DFT results

| Formula | Symmetry | Case | Functional | Remark | Result | measured |
|---|---|---|---|---|---|---|
| hcp lanthanum | - | at 8 GPa | r²SCAN+SOC | doubtful | electronic DOS in a window of about ±0.2 eV centered on the Fermi energy 1.372 states/eV per atom | - |
| LaRhSi3 | I4mm | on the lattice of LaRhGe3 | GGA-PBEsol | - | electronic DOS in a window of about ±0.2 eV centered on the Fermi energy 0.369 states/eV per atom; Drude ħω_p (rms average over x, y and z) 3.852 eV; ω<sub>p</sub> (basal plane) 3.928 eV; Drude plasma frequency for light polarized along c 3.694 eV; product of resistivity and electron mean free path, averaged over directions 18.65 10⁻¹⁶ Ω m²; in-plane ρλ product 18.38 10⁻¹⁶ Ω m² | - |
| AlBPSb | P3m1 | - | GGA-PBEsol | - | a 3.749 Å; lattice parameter c 6.334 Å; theoretical density 4.105 g/cm³; mean nearest-neighbor separation 2.154 Å; shortest B–neighbor distance in the first coordination shell 1.988 Å; largest B–ligand distance in the first coordination shell 1.988 Å | - |
| GaAl<sub>2</sub>P<sub>3</sub> | I-4m2 | on the lattice of GaAl2As3 | GLLB-SC | - | calculated direct gap E<sub>g</sub>,dir 2.777 eV | - |
| LaRh<sub>2</sub>Si<sub>2</sub> | I4/mmm | - | GGA-PBEsol | - | electronic DOS in a window of about ±0.2 eV centered on the Fermi energy 0.519 states/eV per atom; G<sub>H</sub> 87.42 GPa; isotropic Young's modulus in the Voigt–Reuss–Hill (VRH) scheme 218.1 GPa; stiffness matrix element C11 249.7 GPa; stiffness matrix element C12 125.5 GPa; stiffness matrix element C13 93.92 GPa | - |
| wurtzite gallium nitride | P6<sub>3</sub>mc | -2.25% biaxial strain in the (0001) plane, other dimensions held | LDA | - | total energy per atom referenced to zero strain 18.23 meV per atom; mean in-plane stress (negative in compression) -12.27 GPa | - |
| rock-salt MgSe | Fm-3m | - | PET-MAD-S 1.6 (machine-learned potential) | - | cell volume per atom 21 Å^3/atom | - |
| RuCoNiAl<sub>3</sub> | P4mm | - | GGA-PBE | - | cell volume per atom 12 Å^3/atom | - |
| CdCN2 | R-3m | - | GGA-PBEsol | - | a 3.535 Å; lattice parameter c 14.53 Å; theoretical density 4.827 g/cm³; mean nearest-neighbor separation 1.517 Å | a = 3.532, c = 14.555 Å (diffraction) |
| magnesium germanium nitride | P3m1 | +0.75% biaxial strain in the (0001) plane | r²SCAN+D3(BJ) | - | cell volume per atom 12 Å^3/atom | - |
| AlBP<sub>2</sub> | P3m1 | - | GGA-PBE | - | cell volume per atom 16 Å^3/atom | - |
| antifluorite Li2Te | Fm-3m | +2.4% uniaxial strain along [111] | GGA-PBEsol | - | cell volume per atom 23 Å^3/atom | unstrained Li2Te (Fm-3m): volume = 22.93 Å³/atom (diffraction) |